Computed values

With optB88-vdW, we obtain for monoclinic GaBr3 (space group P21/c) an atomic volume of 32.1 Å³/atom. When it is measured, the volume is 32.76 Å³/atom (diffraction).